Computed values

When Ca8N4Se (space group F-43m) is calculated with WC (remark: doubtful: it includes the strain energy of another functional's geometry), the enthalpy of formation is -1.2 eV atom⁻¹.

We ran r2SCAN-L on AgFeSb (space group P4/nmm, #129) and found that its magnetization M is 0.8 μ_B/atom.

When orthorhombic VIr (-1.5% axial strain along [100] at fixed cross-section) is calculated with DFT (r2SCAN), the average nearest-neighbour interatomic distance is 2.469 Å, the shortest center-to-vertex distance in the Ir coordination polyhedron is 2.630 Å and the longest center-to-vertex distance in the Ir coordination polyhedron is 2.923 Å.

When InGa2BSb4 (space group Pm, #6) is calculated with DFT (r2SCAN), the shortest center-to-vertex distance in the In coordination polyhedron is 2.722 Å and the longest center-to-vertex distance in the In coordination polyhedron is 2.799 Å.

When Ni5Al3 (space group Cmmm, #65) ((100) biaxial strain, ε = +1%) is calculated with PBEsol+DMFT, the maximum PM-phase persistent d-shell moment is 0.061 μB, the largest instantaneous d-electron local moment is 0.994 μB and the quasi-particle mass in units of the bare band mass is 1.303.

We ran hybrid DFT (HSE06) on KCuCl2 (space group I-42d, #122) ((001) biaxial strain, ε = +0.75%) and found that its calculated band-gap energy is 3.0 eV.

When RhPt2Al4 (space group R-3m) is calculated with hybrid DFT (HSE06), the calculated band-gap energy is 0.0 eV.

When HfTaNi4Si4 (space group Cmmm) (at 20 GPa) is calculated with optB88-vdW, the atomic volume is 12 Å³/atom.

We ran DFT-PBEsol on PbCl2 (space group P21/m) (+1.5% biaxial strain in the (100) plane, other dimensions held) and found that its lowest optical-branch frequency at the BZ center (negative for an imaginary mode) is 38.81 cm^-1.

When Ba2RuH6 (space group Fm-3m, #225) is calculated with DFT (r2SCAN), the ε(0) is 11.

We ran DFT (r2SCAN) on BaSnF4 (space group Amm2, #38) (lattice fixed to that of BaGeF4) and found that its average nearest-neighbour interatomic distance is 2.268 Å and its average Sn-site bond length (4 nearest neighbors) is 2.191 Å.

We ran DFT (r2SCAN) on Sc2ZrPdPt2 (space group C2/c, #15) ((001) biaxial strain, ε = +2%) and found that its longest center-to-vertex distance in the Zr coordination polyhedron is 2.823 Å and its lattice strain perpendicular to the (001) planes is -1.577 %.

When CsLiCdO2 (space group C2/m, #12) is calculated with N12 (remark: doubtful: it includes the strain energy of another functional's geometry), the enthalpy of formation is -1.2 eV atom⁻¹.

When K2MgCdAs2 (space group P-4m2, #115) is calculated with DFT-PBEsol, the lowest optical-branch frequency at the BZ center (negative for an imaginary mode) is 84.38 cm^-1.

We ran MACE-MPA-0 (machine-learned potential) on NbTiGe (space group I4/mmm, #139) and found that its Hill-averaged shear modulus GH is 69.49 GPa, its E_VRH is 183.2 GPa, its second-order elastic constant C11 is 204.5 GPa, its second-order elastic constant C12 is 155.5 GPa, its second-order elastic constant C13 is 120.1 GPa and its second-order elastic constant C33 is 326.4 GPa.

When MgLu3O (space group Pm-3m, #221) is calculated with hybrid DFT (HSE06) (remark: without LO-TO splitting), the top zone-centre optical mode is 352 cm^-1.

Experiment gives unstrained InSe (P-6m2) a = 4.005, c = 16.64 Å (X-ray diffraction). Experiment gives unstrained InSe (rhombohedral, R3m) a density of 5.53 g/cm³. When ε-InSe (-1% [0001] uniaxial strain) is calculated with HSE06+D3, the lattice constant a is 4.033 Å, the unit-cell parameter c is 16.95 Å, the D_calc is 5.391 g cm⁻³, the average nearest-neighbour interatomic distance is 2.640 Å, the shortest center-to-vertex distance in the Se coordination polyhedron is 2.639 Å and the longest center-to-vertex distance in the Se coordination polyhedron is 2.640 Å.

When Ag4Cl3Br (space group I-42m) is calculated with DFT (r2SCAN), the mean clamped-ion dielectric constant is 3.638 and the long-wavelength index of refraction (isotropic average) is 1.907.

Measurements on SnS (orthorhombic puckered-layer (Pmcn), Pnma) at ambient pressure find a smallest direct gap of 1.28 eV (300 K, polarized reflection/transmission). When SnS (space group Cmc21) (at 4 GPa) is calculated with r2SCAN+rVV10, the calculated direct band gap is 0.870 eV.

We ran BEEF-vdW on YMnNiGe2 (space group F222) and found that its atomic volume is 17 Å³/atom.

We ran DFT-PBEsol on Ta2VPt (space group P4/mmm, #123) and found that its atomic volume is 16 Å³/atom.

We ran DFT (r2SCAN) on W3Ni2 (space group C2/m) and found that its lowest optical-branch frequency at the BZ center (negative for an imaginary mode) is 97.15 cm^-1.

When MgHgO2 (space group Pmmn, #59) is calculated with PET-OMAD-S (machine-learned potential) (remark: without LO-TO splitting), the top zone-centre optical mode is 571 cm^-1.

When MgRh2B2 (space group I4/mmm, #139) (lattice fixed to that of MgCo2B2) is calculated with DFT-PBEsol (remark: doubtful: two programs disagree under PBEsol), the product of resistivity and electron mean free path, averaged over directions is 15.71 10⁻¹⁶ Ω m² and the in-plane ρλ product is 12.83 10⁻¹⁶ Ω m².